Computed values

Calculations on M'-type LuTaO$_4$ (+1.2% biaxial strain in the (100) plane) with r2SCAN meta-GGA yield a static ε$_r$ of 20.6. Measurements on unstrained LuTaO4 (M'-type fergusonite, P2/a, P2/c) find a static permittivity of 16.2 (ceramic, 300 K, infrared reflectivity fit).

With r2SCAN meta-GGA, we obtain for Rb$_2$Li$_2$ZnCdSe$_4$ [C222, no. 21] (on the lattice of Rb2Li2MgZnSe4) a static ε$_r$ of 9.5.

With DFT (PBEsol), we obtain for Sc$_3$InAl$_2$N$_6$ [Pmmm, no. 47] (remark: doubtful) a static ε$_r$ of 125.8.

Calculations on CdZnSeTe [I2$_1$2$_1$2$_1$, no. 24] with r2SCAN meta-GGA (remark: doubtful) yield a static ε$_r$ of 10.6.

With DFT (PBEsol), we obtain for SrLaAuSTe2 [Cmcm] (remark: doubtful) a static ε$_r$ of 18.4.

Calculations on CdZn$_4$SSe$_4$ [I$\bar{4}$m2, no. 119] with DFT (PBEsol) (remark: doubtful) yield a static ε$_r$ of 10.4.

With r2SCAN+D3(BJ)-ATM, we obtain for LaBi$_2$O$_4$Br [P4/mmm, no. 123] (-1.6% uniaxial strain along [100]) a static ε$_r$ of 28.7.

Calculations on SrAg$_2$S$_2$ [P$\bar{3}$m1, no. 164] with DFT-LDA (remark: doubtful) yield a static ε$_r$ of 14.2.

Calculations on BeAgVO$_4$ [I$\bar{4}$, no. 82] with r2SCAN+D3(BJ) yield a static ε$_r$ of 8.1.

Calculations on InGaY$_2$N$_4$ [R3m, no. 160] (+1.2% uniaxial strain along [11-20]) with r2SCAN meta-GGA (remark: doubtful) yield a static ε$_r$ of 13.4.

With r2SCAN meta-GGA, we obtain for LaSe$_2$ [Immm, no. 71] a static ε$_r$ of 15.0.

Calculations on LiCa$_4$B$_3$N$_6$ [Im$\bar{3}$m, no. 229] with DFT (PBEsol) (remark: doubtful: two programs disagree under PBEsol) yield a static ε$_r$ of 14.1.

With r2SCAN meta-GGA, we obtain for KInCl4 [I41/a] a static ε$_r$ of 6.6.

With r2SCAN+D3(BJ), we obtain for Ba$_2$ScO$_3$Cl [P4/nmm, no. 129] a static ε$_r$ of 15.6.

Calculations on LuIn$_3$C$_6$N$_{12}$ [R3, no. 146] with r2SCAN meta-GGA yield a static ε$_r$ of 8.9.

Calculations on SrMgC2O6 [R-3] (+1% biaxial strain in the (0001) plane) with DFT (PBEsol) yield a static ε$_r$ of 9.4.